crystal & space group & functional & volume [Å³ per atom] & measured \\
\hline
V$_4$Au$_2$CN & P-3m1 & HSE06 & 12.1 & - \\
V$_2$CrFe & C2 & MACE-MPA-0 (machine-learned potential) & 12.3 & - \\
Ba$_2$Ag$_2$SeTeCl$_2$ & P4mm & PET-MAD-S 1.6+D3(BJ) (machine-learned potential) & 27.4 & - \\
SrPbF$_6$ & R-3 & SevenNet-l3i5 (machine-learned potential) & 14.4 & SrPbF6 (P42/mmc): volume = 15.20 Å³/atom (diffraction) \\
MgYCuP$_2$ & Cm & r2SCAN+D3(BJ)-ATM & 18.6 & - \\
Sr2Ag & I4/mcm & vdW-DF3-opt1 & 35.8 & - \\
Rb2Cd2H4ClF & I4/mmm & LDA & 16.8 & - \\
HfNi2Si2 & Fmmm & HSEsol & 13.1 & - \\